HgHfCl6 in R-3, No. 148, +4.5% [0001] uniaxial strain / r²SCAN / volume: 26.1 Å3/atom
TiSn2S5Se in P3m1, No. 156 / r2SCAN+D3(BJ) / volume: 22.3 Å3/atom
PtB2 in Pmmn / r²SCAN / volume: 10.0 Å3/atom
NbRuIrCo in Pmmm, at 6 GPa / HSE / volume: 13.3 Å3/atom
Nb2MoRu4Ir in P4/mmm, No. 123 / GGA-PBEsol / volume: 14.6 Å3/atom
scandium oxysulphide in P-3m1, No. 164, -1.5% [0001] uniaxial strain / LAK / volume: 13.8 Å3/atom [measured: unstrained Sc2O2S (P63/mmc): volume = 13.43 Å³/atom (diffraction)]
Pb2MgS2Se in I4/mmm / r²SCAN / volume: 24.9 Å3/atom
TiCu2 in Cmcm / GGA-PBEsol / volume: 12.8 Å3/atom
AlB3P4 in Cm, No. 8 / CHGNet 0.3.0 (machine-learned potential) / volume: 13.7 Å3/atom
GaY4N5 in Imm2, No. 44 / mBEEF / volume: 16.7 Å3/atom
CaBi2O6 in P-31m, No. 162, biaxially strained by +1% in the (0001) plane / BLYP+D3(BJ) (remark: doubtful: it relaxed to a cell whose proportions differ from the given one's by over 8%) / volume: 15.4 Å3/atom
8H-zinc(II) sulfide, biaxially strained by -1.2% in the (10-10) plane / r2SCAN+D3(BJ) / volume: 19.0 Å3/atom [measured: unstrained ZnS (8-layer polytype, P63mc): volume = 19.71 Å³/atom (diffraction)]